When V2Sc5C7 [Cmmm] is calculated with PBE, the lattice constant a is 7.720 Å, the lattice parameter b is 13.77 Å and the c-axis length is 3.230 Å.

We ran PBEsol on V2MgO6 [C2/m] (+0.8% uniaxial strain parallel to [100]) and found that its lattice constant a is 9.957 Å, its lattice parameter b is 3.460 Å, its c-axis length is 6.991 Å, its theoretical density is 3.092 g/cm3, its average distance from each atom to its closest neighbor is 1.736 Å and its d_min(Mg–first shell) is 2.027 Å. As measured, V2MgO6 (C2/m) has a = 9.28, b = 3.501, c = 6.731 Å (powder, X-ray diffraction, on the paper's own axes).